Calculated properties

NbNi2Al5 in I4/mmm, (100) surface, 5.9 Å film by hybrid DFT (HSE06) => calculated energy band gap 0.00 eV
ZrCoSi in Pnma, (001) surface, 17.6 Å film by hybrid DFT (HSE06) => calculated energy band gap 0.00 eV
Ir2Ni in #71, (100) face, 12.1 Å thick by EV93 => calculated energy band gap 0.00 eV
Hf4C3 in R-3m by hybrid DFT (HSE06) => calculated energy band gap 0.00 eV
MgHf2C in #160 by DFT (PBEsol) => calculated energy band gap 0.00 eV
Rb2GeBr2I2 in #139, (100) face, 13.6 Å thick by DFT (PBEsol) => calculated energy band gap 1.34 eV
ErSeO3Cl in Pnma, (010) surface, 3.5 Å film by HSEsol (remark: doubtful) => calculated energy band gap 4.88 eV
SrGaSiH in P3m1, (11-20) surface, 6.2 Å film by hybrid DFT (HSE06) => calculated energy band gap 0.00 eV
Ag3PSe4 in #31 by evGW0@r2SCAN => calculated energy band gap 1.35 eV
dihafnium silicide in #189 by DFT (PBEsol) => calculated energy band gap 0.00 eV
CaLi4As2 in C2/m by hybrid DFT (HSE06) => calculated energy band gap 1.56 eV
WMoSTe2Se in Pm by HSE06+D3 => calculated energy band gap 1.41 eV
LaNiCuSi2 in #129, (100) face, 4.1 Å thick by r2SCAN+rVV10 => calculated energy band gap 0.00 eV
SnZnTe2 in #186 by optB86b-vdW => calculated energy band gap 0.22 eV
3R-WSe2 in R3m by r2SCAN+D3(BJ) => calculated energy band gap 1.15 eV [experiment: WSe2 (phase not stated): band gap 1.2 eV (layer-type structure)]
Bi2SeO6 in Ccce by hybrid DFT (HSE06) => calculated energy band gap 3.58 eV
Au2Cu, film with its surfaces parallel to the (001) planes, with a thickness of about 11 Å by HISS => calculated energy band gap 0.00 eV
BaPdSn3, (100) film, about 10 Å thick, with Pt for the outermost Pd by DFT-LDA => calculated energy band gap 0.00 eV
TaNb6Ru7 in C2/m, (100) surface, 9.2 Å film by hybrid DFT (HSE06) => calculated energy band gap 0.00 eV
MgBeSe2 in #8 by hybrid DFT (HSE06) => calculated energy band gap 3.70 eV
Na4Ag2SbBi in Amm2 by DFT (PBEsol) => calculated energy band gap 0.51 eV
Ba5Sr2 in #166, (11-20) face, 3.4 Å thick by r2SCAN+D4 => calculated energy band gap 0.00 eV
Ca4InSb in #123, (101) face, 17.2 Å thick by hybrid DFT (HSE06) => calculated energy band gap 0.22 eV
SrZrSbAsO8 in #8 by hybrid DFT (HSE06) (remark: doubtful: two programs disagree under PBEsol) => calculated energy band gap 4.76 eV
Mo2As3 in P21/m, (100) surface, 12.0 Å film by DFT-LDA => calculated energy band gap 0.00 eV
VTaCSe2 in #156, nanosheet, 1 layer thick by HSE06+D3(BJ) => calculated energy band gap 0.00 eV
ZrHgS2 in R-3m, (11-20) surface, 3.6 Å film by hybrid DFT (HSE06) => calculated energy band gap 1.73 eV
Mg2Zn2S3Te in #8, (010) face, 10.0 Å thick by HSE12 => calculated energy band gap 3.63 eV
ZnCN2 in I-42d by hybrid DFT (HSE06) => calculated energy band gap 4.86 eV [experiment: band gap 4.32 eV (indirect gap)]
InCrO3 in #62, (001) face, 7.7 Å thick by hybrid DFT (HSE06) (remark: not the ground state) => calculated energy band gap 2.33 eV
SrCaZnN2 in #107 by DFT (r2SCAN) => calculated energy band gap 1.16 eV
Y4Ga2N, film with its surfaces parallel to the (001) planes, thickness ≈ 15 Å, indices referred to the ordered cell, In substituted for the outermost Y by hybrid DFT (HSE06) => calculated energy band gap 0.00 eV